First-principles data

spline MEAM (force field) predicts that W (tungsten) (Im$\bar{3}$m) (-2% (001) biaxial strain) has a volume of 16 Å³/atom. Experimentally, unstrained W (Im-3m) has a volume of 15.85 Å³/atom (298 K, diffraction).